{"formula": "Zr8CN2", "sg": "C2/m, no. 12", "xc": "HSE", "calculated energy gap [eV]": 0.00}
{"formula": "ZnPbF6", "sg": "R-3, no. 148", "xc": "PET-MAD-S 1.6 (machine-learned potential)", "E_f [eV per atom]": -2.31}
{"formula": "Y2Te3", "sg": "Fddd, no. 70", "case": "(010)-oriented surface, 12.1 Å thick", "xc": "r2SCAN+SOC", "remark": "doubtful: it includes the strain energy of another functional's geometry", "specific surface energy [J/m2]": 0.39}
{"formula": "In8N5P3", "sg": "Pm, no. 6", "case": "neutral Cu at an interstitial site, 32-site supercell", "xc": "WC", "D(E) averaged from about 0.4 eV below to about 0.4 eV above EF [states/eV per atom]": 0.108}
{"formula": "Fe", "sg": "Fm-3m, no. 225", "case": "(111)-oriented surface, 7.9 Å thick", "xc": "rMS-RPBEl", "remark": "doubtful", "E_vac − EF [eV]": 4.41, "measured": "Fe (Im-3m): work function = 4.81 eV ((111) face)"}
{"formula": "Ti2VO5", "sg": "C2/c, no. 15", "case": "neutral interstitial O, 32-site supercell", "xc": "r²SCAN", "maximum spin magnetic moment on a single atom [μ_B]": 1.808}
{"formula": "VFe4Au", "sg": "F-43m", "xc": "GGA-PBEsol", "remark": "doubtful", "D(E) averaged from about 0.4 eV below to about 0.4 eV above EF [states/eV per atom]": 0.747, "DOS spin polarization near EF [%]": -11.48, "maximum spin magnetic moment on a single atom [μ_B]": 1.890}
{"formula": "CoPt2Si3", "sg": "P2_1/m, no. 11", "xc": "BEEF-vdW", "E_f [eV per atom]": -0.50}
{"formula": "TaV2Ni6Zn3", "sg": "Cmmm, no. 65", "xc": "GGA-PBEsol", "average volume per atom [Å³/atom]": 11.9}
{"formula": "CoNi5", "sg": "P-6m2, no. 187", "xc": "GGA-PBEsol", "E_f [eV per atom]": 0.02}
{"formula": "Fr4RbBr5", "sg": "Immm, no. 71", "xc": "HSE", "calculated energy gap [eV]": 4.98}
{"formula": "GeSb2Te4", "sg": "R3m, no. 160", "case": "Sb-site Zn (site 1 of 2), on 1 of 8 sublattice sites", "xc": "HSE", "calculated largest eigenvalue gap in the neighborhood of the Fermi level [eV]": 0.368, "calculated energy gap between occupied and unoccupied states [eV]": 0.000}